Calculated properties

| crystal | space group | system | lab value | functional | remark | result |
|---|---|---|---|---|---|---|
| AuCu2I3 | P3m1 | +2.4% uniaxial strain along [11-20], other dimensions held | - | GLLB-SC | - | electron effective mass m* 0.14 m0 |
| MgZnO₂ | Cm | - | - | DFT (LDA) | doubtful: it includes the strain energy of another functional's geometry | formation energy from the elements -2.3 eV atom⁻¹ |
| PbZnSe₂ | P3m1 | at 1 GPa | - | DFT-PBE | - | a-axis length 4.103 angstrom; c-axis length 8.220 angstrom; density ρ 5.967 g/cm3; ⟨d_NN⟩ 2.591 angstrom; distance from zinc to the closest atom in its first coordination shell 2.468 angstrom; maximum first-shell bond length around zinc 2.585 angstrom |
| PbSiP₂ | P3m1 | (0001) in-plane biaxial strain of -0.8% | - | PBE+D3(BJ) | - | out-of-plane strain ε_⊥ for the (0001) orientation 0.327 % |
| hafnium silicate | P2 | - | HfSiO4 (amorphous): band gap = 6.0 eV | HSEsol | - | calculated VBM–CBM gap 6.4 eV |
| ScGa2AlO6 | Cm | - | - | DFT-r2SCAN | - | calculated minimum direct band gap 4.053 eV |
| W₂MoS₉ | Cmmm | - | - | DFT-r2SCAN | - | maximum first-shell bond length around molybdenum 2.348 angstrom |
| ZrSiGe₂ | P3m1 | - | - | PET-MAD-S 1.6 (machine-learned potential) | - | average volume per atom 25 Å³/atom |
| Cd₄Zn₄STe₇ | Cm | - | - | DFT-PBE | - | distance from zinc to the closest atom in its first coordination shell 2.409 angstrom; maximum first-shell bond length around zinc 2.742 angstrom |
| Rb2MnCoF6 | P4/mmm | - | - | DFT-r2SCAN | - | magnetic moment per atom 0.2 Bohr magnetons per atom |
| B4N3As | P3m1 | - | - | DFT-PBEsol | - | formation energy from the elements -0.4 eV atom⁻¹ |
| TiMoN2 | P-6m2 | - | - | DFT-PBE | - | D(E) averaged from about 0.2 eV below to about 0.2 eV above E_F 0.601 states/eV per atom; Fermi-surface average of v_F 2.511 10⁵ m/s |
| VMoN2 | P-3m1 | - | - | DFT-r2SCAN | - | D(E) averaged from about 0.2 eV below to about 0.2 eV above E_F 0.476 states/eV per atom; Fermi-surface average of v_F 4.921 10⁵ m/s |
| chalcopyrite copper aluminum ditelluride | - | under uniaxial strain of +2.4% in the [110] direction, other dimensions fixed | - | DFT-PBE | - | lowest zone-centre optic mode frequency (negative when imaginary) 58.04 cm-1 |
| B2 WMo | - | - | - | DFT-PBEsol | - | formation energy from the elements 0.0 eV atom⁻¹ |
| alpha-NiS | P63/mmc | +1.2% biaxial strain in the (0001) plane | unstrained NiS (P63/mmc): volume = 13.71 Å³/atom (300 K, diffraction) | MACE-MPA-0 (machine-learned potential) | - | average volume per atom 14 Å³/atom |